Measurements on K3Zn2F7 (I4/mmm) find a volume of 14.54 Å³/atom (diffraction). At the optB88-vdW level, K3Zn2F7 (I4/mmm) shows an atomic volume of 14.9 Å³ per atom.
According to LDA, Ni3Cu (P4/mmm) (remark: without LO-TO splitting) has a top zone-centre optical mode of 310 1/cm.
According to GGA-PBEsol, NiSe6Br2 (P-1) (on the lattice of PdSe6Br2) has a calculated band gap E_g of 0.43 eV.
According to GGA-PBEsol, Ti3AuN (Pm-3m) (+2% biaxial strain in the (001) plane) has a calculated band gap E_g of 0.00 eV.
At the GGA-PBEsol level, YLuNi2Sb2 (P-4m2) shows a highest Γ-point phonon frequency of the simulation cell of 217.5 1/cm and an energy relative to the composition-weighted average of YNiSb and LuNiSb in their F-43m forms of 2.528 meV/atom.
At the AM05 level, MoPt2Ni (P4/mmm) shows a density of states within about 0.2 eV of the Fermi energy of 1.071 states/eV per atom and an average electron speed at the Fermi level of 3.917 10⁵ m/s.
According to PET-MAD-S 1.6 (machine-learned potential), AlPS2Se2 (P1) (remark: without LO-TO splitting) has a top zone-centre optical mode of 514 1/cm.
At the HSE level, Nb6Mo (C2/m) shows a calculated band gap E_g of 0.00 eV.
According to HSE06+D3, HBr phase III (Cmc21) (at 1 GPa) (remark: without LO-TO splitting) has a top zone-centre optical mode of 2391 1/cm.
At the MEAM (force field) level, Pt (Fm-3m) (+2.25% biaxial strain in the (111) plane, other dimensions held) shows an E_strained − E_unstrained of 26.99 meV/atom and a direction-averaged in-plane stress σ_ip (positive for tension) of 11.89 GPa.
At the rVV10 level, Hf2ZrRh (P4/mmm) (+0.8% uniaxial strain along [110]) shows a density of states within about 0.2 eV of the Fermi energy of 0.991 states/eV per atom, an average electron speed at the Fermi level of 3.325 10⁵ m/s, an E_strained − E_unstrained of 0.496 meV/atom and a stress along the uniaxial loading direction (positive for tension) of 0.988 GPa.
At the HISS level, LuNbN2 (P63/mmc) shows a lowest ω_opt(Γ) (< 0 if imaginary) of 90.98 1/cm.
At the r²SCAN level, BeAlSiP3 (Cc) (remark: doubtful) shows a m_e* of 0.35 m0.
According to GGA-PBEsol, MgAl2HfO6 (R3) has a B_0 of 187 GPa.
At the evGW@r2SCAN level, CsPbTlCl6 (P312) shows a calculated lowest direct band-gap energy E_dir of 5.477 eV.
At the B3LYP+SOC level, Ag2CdSiSe4 (I-42m) (-1% uniaxial strain along [001]) shows an atomic volume of 27.3 Å³ per atom.
According to HSE, ordered K0.5Na0.5ZnP (P4mm) (on the lattice of RbNaZn2P2) has an average nearest-neighbour interatomic distance of 2.719 angstrom and a ⟨d_NN⟩ (K site, 9-fold coordination) of 3.464 angstrom.
At the LDA level, Sc2HfSe4 (Cmmm) shows a density of states within about 0.2 eV of the Fermi energy of 0.467 states/eV per atom.
At the r2SCAN+D3(BJ) level, MgZn2Cl6 (C2/m) (on the lattice of MgCd2Cl6) shows a lowest ω_opt(Γ) (< 0 if imaginary) of 56.81 1/cm.
At the rev-vdW-DF2 level, VPd (Pmma) shows a density of states within about 0.2 eV of the Fermi energy of 1.255 states/eV per atom and an average electron speed at the Fermi level of 2.719 10⁵ m/s.
Experimentally, Mg2GeO4 (spinel, Fd-3m) has an optical gap of 5.1 eV (film, spectroscopic ellipsometry). According to HSE, Mg2GeO4 (Fd-3m) (+1% biaxial strain in the (001) plane) has a calculated band gap E_g of 5.13 eV.
According to RPA@r2SCAN, LiHfCu4 (F-43m) has a formation enthalpy of -0.05 eV atom⁻¹.
At the AK13 level, Ba2Cu2O3 (C2/m) shows a mean high-frequency relative permittivity of 3.863 and a directionally averaged long-wavelength refractive index of 1.966.
At the r²SCAN level, HfV2SiC4 (P3m1) shows an atomic volume of 12.2 Å³ per atom.
At the GW (G0W0@PBE) level, half-Heusler TiNiSn shows a calculated lowest direct band-gap energy E_dir of 1.672 eV.
According to r²SCAN, NbMoCN (P-6m2) has a density of states within about 0.2 eV of the Fermi energy of 0.318 states/eV per atom.
According to PET-MAD-S 1.6 (machine-learned potential), ScInCdAl (Pmmm) (remark: without LO-TO splitting) has a top zone-centre optical mode of 258 1/cm.
According to LDA, WTi2Si6 (C222) has a density of states within about 0.2 eV of the Fermi energy of 0.282 states/eV per atom.
At the HSE level, SnPtS3Se (C2/m) shows a calculated lowest direct band-gap energy E_dir of 1.862 eV.
According to vdW-DF3-opt2, NaYRuH6 (F-43m) has an atomic volume of 9.4 Å³ per atom.
According to PET-OMAD-S (machine-learned potential), Sr2HfS4 (Pbam) has an atomic volume of 24.1 Å³ per atom.
At the PET-OMAD-S (machine-learned potential) level, AgCd2AlSe4 (I-42m) shows a lowest ω_opt(Γ) (< 0 if imaginary) of 38.10 1/cm, an average lattice thermal conductivity at room temperature of 2.580 W/m-K, a κ_L (⊥ c, 300 K) of 2.621 W/m-K, a lattice contribution to the c-axis thermal conductivity at room temperature of 2.498 W/m-K and a κ_l,avg (300 K, no isotope scattering) of 2.598 W/m-K.